[HSE] NaV2O5F (I212121): calculated band gap E_g = 2.99 eV
[HSE] CsRbTc2Cl6 (Fm-3m): calculated band gap E_g = 2.98 eV
[DD-r2SCANH with spin-orbit coupling] PbCrO4 (P21/c): calculated band gap E_g = 3.35 eV [experimental value: band gap 2.3 eV]
[DD-RSH-CAM] NaBeP (P-6m2): calculated band gap E_g = 1.58 eV
[HSE] GaNaCs2F6 (P-3m1, #164): calculated band gap E_g = 8.28 eV
[r2SCAN+rVV10] FeBaON (I2_12_12_1, #24): calculated band gap E_g = 1.46 eV
[GGA-PBE] GdCs5O4 (I-4, #82): calculated band gap E_g = 1.16 eV
[HSE] Ba(OH)2·H2O (Pm, #6): calculated band gap E_g = 6.62 eV
[HSE] Rb2ICl (Fm-3m): calculated band gap E_g = 5.40 eV
[GGA-PBE] SnMgY (P4/nmm, #129): calculated band gap E_g = 0.00 eV
[GW (G0W0 from r2SCAN)] VLi3O4 (P-43m, #215), start: r²SCAN: calculated band gap E_g = 8.25 eV [experimental value: VLi3O4 (Pmn21): optical gap 3.87 eV (single crystal, UV-visible transmission edge)]
[HSE] AgK2As (Cmcm, #63): calculated band gap E_g = 1.82 eV
[r²SCAN] CuBaGe3 (I4mm, #107): calculated band gap E_g = 0.00 eV
[HSE] Hf2KAsSe3 (P-1, #2): calculated band gap E_g = 1.02 eV
[r2SCANh] NaAlS2 (I-42d): calculated band gap E_g = 4.97 eV
[DD-r2SCANH with spin-orbit coupling] CuNa3C4 (R32, #155): calculated band gap E_g = 5.52 eV
[r2SCANh] RbAu3Se2 (P-3m1): calculated band gap E_g = 2.44 eV
[r2SCANh] chalcopyrite ZnSiAs2: calculated band gap E_g = 1.87 eV [experimental value: band gap 1.7 eV (chalcopyrite, 298 K)]
[r2SCAN+rVV10] CrOF (I4/m): calculated band gap E_g = 1.62 eV
[HSE] KB3O5 (Cc, #9): calculated band gap E_g = 6.32 eV
[GGA-PBE] YAlB2O6 (C2/c): calculated band gap E_g = 5.92 eV
[HSE] Au2BaSiS4 (I222, #23): calculated band gap E_g = 1.90 eV
[r2SCAN+rVV10] NdCu4Te4 (R-3m) (remark: 4f levels left out): calculated band gap E_g = 0.00 eV
[r2SCAN+U] Co4MgLi3O8 (R-3m, #166): calculated band gap E_g = 1.85 eV
[r²SCAN] CaBiMn2O6 (P21/m): calculated band gap E_g = 0.00 eV
[HSE] CsCl-type CsAu (Pm-3m): calculated band gap E_g = 1.17 eV [experimental value: optical gap 2.6 eV (CsCl type, 298 K)]
[r2SCAN+rVV10] Lu2Te3 (Fddd, #70): calculated band gap E_g = 0.78 eV
[GGA-PBE] Zn2AuPt (P4/mmm, #123): calculated band gap E_g = 0.00 eV
[DD-r2SCANH with spin-orbit coupling] Ta2Ba5O9Cl2 (P6_3/mmc, #194): calculated band gap E_g = 6.45 eV
[HSE] 4H-CdI2: calculated band gap E_g = 3.20 eV [experimental value: band gap 3.47 eV (an indirect gap, at an unstated temperature, from the absorption edge)]
[HSE] Zn2CsPS (I4mm, #107): calculated band gap E_g = 2.51 eV
[r2SCAN+rVV10] SnGe4Te5 (I4/mmm, #139): calculated band gap E_g = 0.00 eV